## As2GaGeK (R3m)
r²SCAN+rVV10 results
energy of formation: -0.43 eV per atom

## IrRhSc2 (P4/mmm), spin-orbit: if heavy
the Boltzmann equation for a metal (on r²SCAN's electron-phonon coupling, with PBEsol's spin-orbit correction) results
phonon-limited resistivity at 300 K in r2SCAN, with any correction for spin-orbit coupling: 4.81 μΩ cm
phonon-limited resistivity at 300 K along the best direction in r2SCAN, with any correction for spin-orbit coupling: 4.78 μΩ cm
ratio of the highest to the lowest resistivity by direction in r2SCAN, with any correction for spin-orbit coupling: 1.02
mean free path of electrons at 300 K in r2SCAN, with any correction for spin-orbit coupling: 54.9 nm
Drude lifetime of the electrons at 300 K in r2SCAN, with any correction for spin-orbit coupling: 75.3 fs
resistivity at 300 K of a square wire 8 nm wide in r2SCAN, with any correction for spin-orbit coupling: 28.9 μΩ cm

## ordered GaTa0.5Nb1.5O6 (Cmmm)
r2SCAN meta-GGA results
remark: without LO-TO splitting
top optical phonon: 855 cm⁻¹

## CuLaOP (P4/nmm)
r²SCAN+rVV10 results
bulk modulus: 96 GPa

## LaPtRh3SbTe3Y3 (Amm2), (120) facet
r2SCAN meta-GGA results
remark: may be polar
surface energy: 1.00 J/m²

## Bi4Ti3O12 (R-3)
r2SCAN meta-GGA results
volume: 12.1 Å³ per atom
experiment: Bi4Ti3O12 (Fmmm): volume 12.97 Å³/atom (diffraction)

## AlC4NSi4 (Cmc21)
r2SCAN meta-GGA results
net moment: 0.00 μB per atom

## BaO3Si (C2/c)
r2SCAN meta-GGA results
bulk modulus: 69 GPa

## ordered Cd0.5Zn0.5S2 (P21/c)
r2SCAN meta-GGA results
density: 4.38 g/cm³
energy above competing phases: 110 meV/atom
cohesive energy: 2.86 eV/atom

## IrSbTe (P213)
r2SCAN meta-GGA results
bulk modulus: 133 GPa

## F2HKMg (P-3m1)
HSE06 hybrid DFT results
theoretical band gap: 6.22 eV

## Ir2Pt (P-3m1)
r2SCAN meta-GGA results
volume: 14.6 Å³ per atom

## CaKNaS4Si (P21212), temperature: 300
Boltzmann equation in PET-MAD, on a structure that the potential relaxed and DFT didn't results
share of the lattice thermal conductivity that is tunnelling between modes at 300 K by the Boltzmann equation in a learned potential: 19.63 %
share of the heat-carrying phonons' scattering that is by four-phonon collisions at 300 K by the Boltzmann equation in a learned potential: 11.8 %
free path beyond which half of the heat is carried at 300 K by the Boltzmann equation in a learned potential: 10.4 nm
lattice thermal conductivity along a at 300 K by the Boltzmann equation in a learned potential: 1.30 W/(m K)
lattice thermal conductivity along b at 300 K by the Boltzmann equation in a learned potential: 1.69 W/(m K)
lattice thermal conductivity along c at 300 K by the Boltzmann equation in a learned potential: 0.80 W/(m K)

## TiFeRuSi (P4/nmm)
r2SCAN meta-GGA results
density: 7.86 g/cm³
energy above competing phases: 29 meV/atom
cohesive energy: 5.80 eV/atom

## Al2HfZn (P4/mmm)
r2SCAN meta-GGA results
energy of formation: -0.43 eV per atom

## LuBO3 (P63/m)
PBE0 results
theoretical least direct gap: 5.45 eV
density: 5.50 g/cm³
energy above competing phases: 144 meV/atom
experiment: LuBO3 (phase not stated): density 6.9 g/cm³

## hexagonal YAlO3 (P63/mmc), (11-20) surface
r2SCAN meta-GGA results
surface energy: 1.09 J/m²

## wurtzite GeSi (P63mc), carriers: holes, level: full, length: 16, thickness: 5, oxide: 1, gates: 2, supply: 0.7, off: -8
DEVSIM, from full matrix elements in PBEsol, on HSE06's bands results
remark: with a gap too narrow to bar tunnelling
on-current of the p-type transistor: 1204 μA/μm

## Cu3In (P63/mmc)
r²SCAN+rVV10 results
bulk modulus: 132 GPa

## ClF19GeIn3P3 (P1), gap: G0W0
G₀W₀@r²SCAN results
theoretical least direct gap by G0W0, before the exciton: 7.39 eV

## Cu3Ga3Ge4Hg2Te16 (P-4), temperature: 300
r2SCAN meta-GGA results
lattice thermal conductivity in its best direction at 300 K by the Boltzmann equation in r2SCAN: 1.64 W/(m K)
mean lattice thermal conductivity with one isotope of each element at 300 K by the Boltzmann equation in r2SCAN: 1.46 W/(m K)
share of the heat-carrying phonons' scattering that is by four-phonon collisions at 300 K by the Boltzmann equation in r2SCAN: 14.1 %
free path beyond which half of the heat is carried at 300 K by the Boltzmann equation in r2SCAN: 69.8 nm
lattice thermal conductivity along a at 300 K by the Boltzmann equation in r2SCAN: 1.35 W/(m K)
lattice thermal conductivity along b at 300 K by the Boltzmann equation in r2SCAN: 1.35 W/(m K)

## OSeSi (I212121)
r²SCAN+rVV10 results
energy of formation: -1.62 eV per atom

## MgO8Sb2Ti (Cmm2), temperature: 300, grain: 20
Boltzmann equation in PET-MAD, on a structure that the potential relaxed and DFT didn't results
mean lattice thermal conductivity at 300 K by the Boltzmann equation in a learned potential: 19.26 W/(m K)
lattice thermal conductivity in its best direction at 300 K by the Boltzmann equation in a learned potential: 22.65 W/(m K)
lattice thermal conductivity in its worst direction at 300 K by the Boltzmann equation in a learned potential: 14.37 W/(m K)
ratio of the best direction's lattice thermal conductivity to the worst's at 300 K by the Boltzmann equation in a learned potential: 1.58
mean lattice thermal conductivity with one isotope of each element at 300 K by the Boltzmann equation in a learned potential: 19.47 W/(m K)
mean width of the phonons, as a share of their frequency, at 300 K by the Boltzmann equation in a learned potential: 1.09 %

## B6Ba4Be2Cl3NaO18Zr2 (P42nm)
r2SCAN meta-GGA results
remark: without LO-TO splitting
top optical phonon: 1401 cm⁻¹